| formula | symmetry | experiment | functional | result |
|---|---|---|---|---|
| Gd1 O9 Ta3 | No. 11 | - | HSE | calculated min. direct gap 5.05 eV |
| lead(II) titanate | No. 148 | - | HSE | calculated min. direct gap 3.71 eV |
| Be5 C2 N2 Si1 | No. 59 | - | HSE | calculated min. direct gap 1.98 eV |
| Ba2NbMoO6 | R-3m | - | HSE | calculated min. direct gap 1.35 eV; crystallographic density Dx 6.79 g cm⁻³; energy relative to competing phases 21 meV/atom |
| LiBC | P63/mmc | - | HSE | calculated min. direct gap 1.95 eV |
| Hg1 Mn1 Te1 | No. 129 | - | HSE | calculated min. direct gap 1.22 eV; calculated band gap with SOC 0.32 eV |
| chalcopyrite cadmium germanium diarsenide | - | band gap 0.53 eV | HSE | calculated min. direct gap 0.52 eV |
| TeS5 | C2 | - | HSE | calculated min. direct gap 2.38 eV |